Formula & Space group & Case & measured & Functional & Average volume per atom [Å3/atom] \\
\hline
Ag3BiTe4 & C2/m & - & - & PET-OMat-S (machine-learned potential) & 28 \\
TaSi2 & C2/m & -1% uniaxial strain along [001] & unstrained TaSi2 (P6422): volume 14.47 Å³/atom (diffraction) & PBEsol & 16 \\
SrCaN4 & C2 & at 8 GPa & - & PBEsol & 12 \\
cesium rubidium palladium carbide CsRbPdC2 & #156 & - & - & HISS+SOC & 28 \\
CdHgSe2 & P4/mmm & at 1 GPa & - & PET-MAD-S 1.6 (machine-learned potential) & 23 \\
C6H2B2Cl2Se4 & P-1 & at 2 GPa & - & r²SCAN+D3(BJ) & 17 \\
B2 CuZr & - & - & - & MEAM (force field) & 17 \\
Hf-Au-Hg compound HfAu4Hg & #12 & - & - & HISS & 19 \\
C16H2Br2F10N4 & #2 & - & volume 12.45 Å³/atom (100 K, diffraction) & PET-OMat-S+D3(BJ) (machine-learned potential) & 13 \\
Al7Sb5As2 & #160 & (0001) biaxial strain, ε = -2% & - & PBEsol & 27 \\
calcium yttrium selenide CaYSe2 & #194 & - & - & AM05 & 24 \\
CH4N2Se & #26 & at a pressure of 1 GPa & - & HSE06+D3 & 11 \\